First-principles data

According to DFT (PBE), the (11-20) surface plane of In2CO in P3m1 (7.4 Å film) has an ionization potential of 4.9 eV.
According to r2SCAN meta-GGA, the (100) surface plane of ordered Ge0.5Si0.5O2 in Cmmm (6.1 Å film) has an ionization potential of 8.6 eV.
According to r2SCAN meta-GGA, the (010) surface plane of NiNbO4 in P2/c (10.9 Å film) has an ionization potential of 8.0 eV.
According to DFT (PBE), the (110) surface plane of xenotime-type scandium orthoarsenate (4.8 Å film) has an ionization potential of 7.9 eV.
According to optB86b-vdW, an atomically thin sheet of ε-gallium monoselenide (2 layers) has an ionization potential of 5.6 eV. In the lab, GaSe (P-6m2) shows an ionisation energy of 5.4 eV (ultraviolet photoemission in ultrahigh vacuum).
At the HSE06 hybrid DFT level, an atomically thin sheet of ordered Sn0.5Ge0.5SSe in Pm (3 layers) (remark: doubtful) shows an ionization potential of 5.8 eV.
At the DFT (PBEsol) level, the (11-20) surface of Sn2GeSi in R3m (8.7 Å film, hydrogen-capped) shows an ionization potential of 4.5 eV.
According to r2SCAN+D3(BJ), an atomically thin sheet of SnSSe in P6_3mc (2 layers) (remark: doubtful) has an ionization potential of 6.7 eV.
According to rVV10, an atomically thin sheet of r-boron nitride in R3m (2 layers) (remark: doubtful) has an ionization potential of 5.8 eV.
At the LAK level, an atomically thin sheet of ordered W0.5Mo0.5O3 in Pmc2_1 (1 layer) (remark: doubtful) shows an ionization potential of 9.1 eV.
At the DFT (PBE) level, the (11-20) surface plane of ordered Mg0.5Cd0.5Se in P3m1 (6.5 Å film) shows an ionization potential of 6.0 eV.
At the DFT (PBE) level, the (0001) surface plane of SnO2 (tin(IV) oxide) in P3_221 (6.3 Å film) shows an ionization potential of 7.6 eV. Experimentally, SnO2 (P42/mnm) has an ionisation energy of 7.9 eV.
According to DFT (PBE), the (010) surface of M'-LuTaO4 in P2/c (5.4 Å film) has an ionization potential of 7.8 eV.
At the PBEsol+D3 level, the (010) surface plane of orthorhombic caesium lead bromide (9.3 Å film) shows an ionization potential of 5.8 eV. Experiment gives CsPbBr3 (Pnma) an ionisation energy of 5.8 eV (film).
According to DFT-LDA, the (11-20) surface plane of Al3P2As in P3m1 (3.9 Å film) has an ionization potential of 6.1 eV.
According to r2SCAN meta-GGA, the (010) surface plane of ferroelectric sodium nitrite (8.1 Å film) has an ionization potential of 6.5 eV.
At the PW91 level, the (100) surface plane of In2AlP3 in I-4m2 (8.1 Å film) shows an ionization potential of 5.2 eV.
At the LAK level, the (110) surface plane of zinc-blende mercury(II) sulfide (10.4 Å film) shows an ionization potential of 5.8 eV. When HgS (phase not stated) is measured, the ionisation energy is 5.9 eV (photoelectric threshold).
At the HSE06@PBE level, the (110) surface of cubic SrF2 in Fm-3m (4.1 Å film) shows an ionization potential of 8.9 eV. Experimentally, SrF2 (Fm-3m) has an ionisation energy of 10.96 eV (printed as work function, counted from valence band top).
At the DFT (PBEsol) level, the (001) surface plane of orthorhombic Ca3NAs (13.3 Å film) shows an ionization potential of 2.0 eV.
According to DFT (PBE), the (100) surface of θ-Al2O3 in C2/m (5.8 Å film) has an ionization potential of 7.0 eV.
According to DFT (PBE), the (11-20) surface of Ga2Al3Sb4As in R3m (6.5 Å film) has an ionization potential of 4.9 eV.
At the DFT (PBE) level, the (110) surface plane of CuAlTe2 (copper aluminium ditelluride) in I-42d (6.5 Å film) shows an ionization potential of 5.1 eV.
At the DFT (PBE) level, the (110) surface of rock-salt ScN in Fm-3m (6.4 Å film) shows an ionization potential of 3.5 eV.
According to HSE06@PBE, a (110) film of Si2N2O (about 9 Å thick, with As for the outermost N) has an ionization potential of 5.9 eV.
At the SCAN level, the (100) surface plane of alpha-cristobalite silicon(IV) oxide in P4_12_12 (7.5 Å film) shows an ionization potential of 8.5 eV. In the lab, SiO2 (amorphous) shows an ionisation energy of 9.4 eV.
At the HSE06@PBE level, the (10-10) surface plane of ordered Ge0.75Si0.25 in P6_3mc (7.0 Å film, hydrogen-capped) shows an ionization potential of 4.9 eV.
According to PBE+D3(BJ), the (11-20) surface plane of BiSb (bismuth antimonide) in R3m (6.6 Å film) has an ionization potential of 4.4 eV.
At the r2SCAN meta-GGA level, the (010) surface plane of Al2GeSiO7 in Cm (7.8 Å film) shows an ionization potential of 7.7 eV.
At the PBE0@PBE level, an atomically thin sheet of BiSbTe3 in R3m (1 layer) (remark: doubtful) shows an ionization potential of 5.6 eV.
At the rev-vdW-DF2 level, a sheet of WSeTe in Pnnm (2 layers) shows an ionization potential of 5.0 eV.
At the DFT (PBEsol) level, the (110) surface plane of YSc2N3 in I4/mmm (6.9 Å film) shows an ionization potential of 3.2 eV.